First-principles data

MgAl₂O(BO₃)₂ (No. 167)
functional: HSE06, of the electrons alone, at long wavelengths
refractive index: 1.540
birefringence: 0.070

(C₂H₈N)₂(Br₂)Br₂ (No. 12)
functional: r2SCAN, of the electrons alone, at long wavelengths
refractive index: 1.831
birefringence: 0.674

ThSeS (No. 62)
functional: r2SCAN, of the electrons alone, at long wavelengths
refractive index: 3.048
birefringence: 0.043

CaGeF₆ (No. 33)
functional: r2SCAN, of the electrons alone, at long wavelengths
refractive index: 1.410
birefringence: 0.007

GdNbO₄ (No. 15)
functional: PBEsol, of the electrons alone, at long wavelengths
refractive index: 2.269
birefringence: 0.132

Sc₄N₂S₃ (No. 12)
functional: r2SCAN, of the electrons alone, at long wavelengths
refractive index: 2.633
birefringence: 0.105

BeSiO₃ (No. 39)
functional: HSE06, of the electrons alone, at long wavelengths
refractive index: 1.577
birefringence: 0.019

PbVF₇ (No. 6)
functional: r2SCAN+U, of the electrons alone
refractive index: 1.813
birefringence: 0.049

FePO₄ (No. 21)
functional: PBEsol+U, of the electrons alone, at long wavelengths
refractive index: 1.529
birefringence: 0.074
expt.: FePO4 (heterosite, Pnma): refractive index = 1.91 (at 589 nm, greatest principal value, natural mineral, may contain Mn)

LiSc(CO₃)₂ (No. 148)
functional: HSE06, of the electrons alone, at long wavelengths
refractive index: 1.698
birefringence: 0.230

CsSrTeCl (No. 129)
functional: r2SCAN, of the electrons alone, at long wavelengths
refractive index: 1.923
birefringence: 0.110

NbFeSb half-Heusler
functional: r2SCAN, of the electrons alone, at long wavelengths
refractive index: 4.694
birefringence: 0.000

FeCl₂ (No. 12)
functional: PBEsol+U, of the electrons alone, at long wavelengths
remark: relaxed again into space group R-3m
refractive index: 1.847
birefringence: 0.295
expt.: FeCl2 (R-3m): refractive index = 1.567 (at 589 nm, 298 K)

AgInSn₂S₆ (No. 12)
functional: r2SCAN, of the electrons alone, at long wavelengths
refractive index: 2.695
birefringence: 0.368

CsAg₃TiS₄ (No. 215)
functional: r2SCAN, of the electrons alone
refractive index: 2.175
birefringence: 0.000

LiInS₂ (No. 6)
functional: r2SCAN, of the electrons alone, at long wavelengths
refractive index: 2.166
birefringence: 0.079
expt.: LiInS2 (Pna21): refractive index = 2.1288 (at 1064 nm, least principal value, 293 K)

RbPbSb (No. 44)
functional: r2SCAN, of the electrons alone, at long wavelengths
refractive index: 4.177
birefringence: 1.508